Computed values

L12 Ag3Au | PET-OMat-S (machine-learned potential) | volume 17.8 Å³/atom
Ti2SnGeO8 [Immm] | r²SCAN | volume 10.6 Å³/atom
Nb2CN [P4/mmm] | PET-MAD-S 1.6 (machine-learned potential) | volume 11.1 Å³/atom
TaVSn2S6TeSe [P3m1] | rVV10 | volume 23.2 Å³/atom
SnGe2Si11C2 [Cm] | MACE-MPA-0 (machine-learned potential) | volume 18.6 Å³/atom
ZrCl4 (zirconium chloride) [P2/c] | PBE+D3(BJ) | volume 27.2 Å³/atom; vs experimental value: volume = 27.82 Å³/atom (diffraction)
Ti5NiPd2Si8 [Pm] | GGA-PBE | volume 14.7 Å³/atom
ordered Mn3Si0.75Ge0.25 [Pm-3m] | GGA-PBEsol (remark: doubtful) | volume 10.9 Å³/atom
Rb2TeBr3Cl3 [Fmm2] | r²SCAN | volume 33.2 Å³/atom
ordered CdSe0.75S0.25 [P-43m] | LDA | volume 26.7 Å³/atom
Na2Ga2Si3GeO12 [P1] | MACE-MPA-0 (machine-learned potential) | volume 11.2 Å³/atom
BeAlGaO4 [P21/m] | MACE-MPA-0 (machine-learned potential) | volume 11.1 Å³/atom
LaTaO4 (lanthanum orthotantalate) [P2/c] | GGA-PBEsol | volume 13.5 Å³/atom; vs experimental value: LaTaO4 (Cmc21): volume = 13.70 Å³/atom (diffraction)
ceria (ceric oxide) [Fm-3m] | r²SCAN | volume 13.4 Å³/atom; vs experimental value: volume = 13.18 Å³/atom (298 K, diffraction)
NaNbO3 (sodium metaniobate) [Pm-3m] | MACE-MPA-0 (machine-learned potential) | volume 12.9 Å³/atom; vs experimental value: volume = 12.24 Å³/atom (diffraction)
Fe2PtNi [Pmmm] | EAM (force field) | volume 11.8 Å³/atom
ordered PbSe0.75S0.25 [Pm-3m] | WC | volume 28.4 Å³/atom
HfZr2Ti3H6 [Pm] | GGA-PBE | volume 11.5 Å³/atom
ordered Hf0.5Ti0.5O2 [I41md] | GGA-PBE | volume 11.7 Å³/atom
LiZrSiP [P4/nmm] | LDA | volume 15.0 Å³/atom
MgNi2Ga [Fm-3m] | MACE-MPA-0 (machine-learned potential) | volume 13.1 Å³/atom
alpha-ZrSi [Pnma] | PET-OMat-S (machine-learned potential) | volume 17.7 Å³/atom; vs experimental value: volume = 17.41 Å³/atom (diffraction)
rhombohedral boron nitride | rev-vdW-DF2 | volume 8.8 Å³/atom; vs experimental value: BN (F-43m): volume = 5.91 Å³/atom (diffraction)
ZnTiO3 [Pna21] | rigid-ion Morse (force field) (remark: doubtful) | volume 10.0 Å³/atom